Simulation summary

With HSE06@PBE, we obtain for cubic barium zirconate (-1.5% biaxial strain in the (001) plane) a calculated bandgap energy of 4.96 eV. As measured, unstrained BaZrO3 (perovskite, Pm-3m) has a band gap of 5.0 eV (powder, optical spectroscopy).

Calculations on TiSO$_5$ in Pnma, #62 (at 6 GPa) with GGA-PBEsol yield a calculated bandgap energy of 2.27 eV.